DFT results

## ScRhTe [F-43m], +1.5% biaxial strain in the (001) plane
rev-vdW-DF2 results
remark: without LO-TO splitting
highest zone-center phonon frequency: 218 cm-1

## Br₄Cu₂KLi [I222, orthorhombic], uniaxially strained by -0.5% along [010]
HISS results
remark: without LO-TO splitting
highest zone-center phonon frequency: 309 cm-1

## ZrS3 [P21/m], +1.5% uniaxial strain along [010]
r2SCAN+D3(BJ) results
remark: without LO-TO splitting
highest zone-center phonon frequency: 541 cm-1
experimental value: unstrained ZrS3 (P21/m): highest zone-centre phonon 530 cm⁻¹ (Raman)

## B2 CuPd [Pm3̄m, cubic], -1.5% biaxial strain parallel to (111), zero out-of-plane strain
r2SCAN results
remark: without LO-TO splitting
highest zone-center phonon frequency: 233 cm-1

## F₆IK [R3̄, rhombohedral]
r2SCAN results
remark: without LO-TO splitting
highest zone-center phonon frequency: 568 cm-1

## CdSiF6 [R-3], +1% biaxial strain in the (10-10) plane
PBEsol results
remark: without LO-TO splitting
highest zone-center phonon frequency: 687 cm-1

## 15R-CSi [R3m, rhombohedral], uniaxially strained by -1.6% along [112̄0]
non-SCC DFTB (tight binding) results
remark: without LO-TO splitting
highest zone-center phonon frequency: 833 cm-1
experimental value: unstrained CSi (15R, R3m): highest zone-centre phonon 965 cm⁻¹ (Raman)

## CuGaSTe [I2₁2₁2₁, orthorhombic]
PBEsol results
remark: without LO-TO splitting
highest zone-center phonon frequency: 297 cm-1